Simulation summary

According to PET-OMAD-S (machine-learned potential), strontium silver silicide (SrAg$_{6}$Si$_{2}$) (P4/mmm) has a Hill shear modulus of 30.80 GPa, a Young's modulus E in the Hill approximation of 82.81 GPa, a c$_{11}$ of 129.7 GPa, a c$_{12}$ of 46.10 GPa, a c$_{13}$ of 84.00 GPa and a c$_{33}$ of 119.1 GPa.
According to MACE-MPA-0+D3(BJ) (machine-learned potential), cadmium mercury zinc oxide (CdHgZn$_{4}$O$_{6}$) (P3m1) has a lowest zone-center optical phonon frequency (negative if imaginary) of 11.05 cm^-1.
At the DFT (r2SCAN) level, Zr2TiRh3 (Immm) (+4.5% uniaxial strain along [001]) shows a unit-cell edge length a of 3.170 Å, a b of 4.251 Å, a lattice parameter c of 15.41 Å, a D$_{calc}$ of 8.616 g/cm3, a mean nearest-neighbour distance of 2.668 Å and a min. Ti–1NN distance of 2.647 Å.
At the rev-vdW-DF2 level, ordered In$_{0.25}$Al$_{0.75}$Te (P6$_{3}$mc) shows a threshold energy for strong absorption (10 per micrometer) of 2.319 eV, an optical reflectivity at a wavelength of 589 nm of 34.96 %, a refractive index at a wavelength of 589 nm of 3.885, an Im(ñ) at 589 nm of 0.171, a refractive index at a wavelength of 193 nm of 0.922 and an Im(ñ) at 193 nm of 2.137.
At the AM05 level, an atomically thin sheet of AgSb$_{2}$BiSe$_{6}$ (remark: doubtful: the gap is so narrow that the bands may be inverted) shows a m$_{h}$* (harmonic average over directions) of 0.171 m0.
According to mBEEF, W$_{3}$TaSe$_{6}$Te$_{2}$ (P$\bar{6}$m2) (remark: doubtful: it includes the strain energy of another functional's geometry) has a formation energy from the elements of -0.38 eV/atom.
At the HSE06+D3(BJ) level, SiH3BrClF (Pnma) shows a formation energy from the elements of -0.61 eV/atom.
According to DFT-PBEsol, calcium lanthanum manganese germanide (CaLaMn$_{4}$Ge$_{4}$) (P4/mmm) (remark: without LO-TO splitting) has a top zone-centre optical mode of 291 cm^-1.
At the HSE06@PBE level, an atomically thin sheet of Sb$_{2}$SeS$_{2}$ (under an in-plane biaxial strain of +3%) shows a calculated smallest direct gap of 1.660 eV.
According to LDA+SOC, CoSn (Pm-3m) (on the lattice of CoAl) (remark: doubtful) has a maximum atom-resolved spin moment of 0.000 μB.
At the optB88-vdW level, C16H4F6P2Se2 (P-1) (at 1.5 GPa) shows an electron effective mass m* of 3.93 m0.
According to HSE06+D3, monoclinic benzene (C$_{6}$H$_{6}$) (P2$_{1}$/c) (at 0.5 GPa) has a volume of 9.1 Å^3/atom. Measurements on C6H6 (P21/c) at ambient pressure find a volume of 8.51 Å³/atom (296 K, diffraction).
According to HSE06+D3(BJ), WTiS$_{3}$Se (P3m1) has a calculated band gap of 0.00 eV.
At the DFT (r2SCAN) level, iridium disulfide (IrS$_{2}$) (Pa$\bar{3}$) shows a compression modulus of 181 GPa.
According to rev-vdW-DF2, W3MoS2Se4Te2 (P3m1) (remark: doubtful: the gap is so narrow that the bands may be crossed or inverted) has a calculated band gap of 0.03 eV.
At the DFT (LDA) level, oxygen difluoride (OF$_{2}$) (Pnma) (at 6 GPa) shows a calculated smallest direct gap of 1.921 eV.
According to DFT (r2SCAN), intermetallic Co$_{5}$NiCu (I4mm) has a N(E) within ~0.2 eV of E$_{F}$ of 0.762 states/eV per atom, a spin polarisation near the Fermi level of -67.76 % and a maximum atom-resolved spin moment of 1.902 μB.
According to r²SCAN+D3(BJ), vanadium titanium rhenium sulfide (V$_{2}$TiReS$_{8}$) (Pmm2) has a volume of 17.6 Å^3/atom.
According to DFT (r2SCAN), Zn$_{2}$Cd$_{4}$S$_{3}$Se$_{3}$ (C2/m) has a N(E) within ~0.4 eV of E$_{F}$ of 0.105 states/eV per atom.
According to HSE12s, indium silver cobalt antimonide (In$_{3}$Ag$_{2}$Co$_{2}$Sb$_{3}$) (P3m1) (at 2 GPa) has a volume of 20.8 Å^3/atom.
According to DFT (r2SCAN), K2BaMnV2O8 (P-3m1) (-2% biaxial strain in the (11-20) plane) has a unit-cell edge length a of 5.631 Å, a lattice parameter c of 7.210 Å, a D$_{calc}$ of 4.126 g/cm3, a mean nearest-neighbour distance of 1.926 Å, a min. V–1NN distance of 1.676 Å and a maximum first-shell V–neighbour separation r$_{max}$ of 1.731 Å. Experiment gives unstrained K2BaMnV2O8 (P-3m1) a = 5.734, c = 7.386 Å (293 K, diffraction).
According to PET-MAD-S 1.6 (machine-learned potential), ordered Fr$_{4}$Zr$_{0.5}$Ti$_{0.5}$Te$_{4}$ (Amm2) has a formation energy from the elements of -1.17 eV/atom.
According to DFT-PBEsol, La$_{6}$As$_{2}$P$_{3}$Te (C2/m) has a Debye temperature derived from elastic moduli of 292.2 K.
At the DFT (r2SCAN) level, calcium iron copper oxide (Ca$_{3}$Fe$_{2}$CuO$_{8}$) (Pmmm) shows a volume of 11.3 Å^3/atom.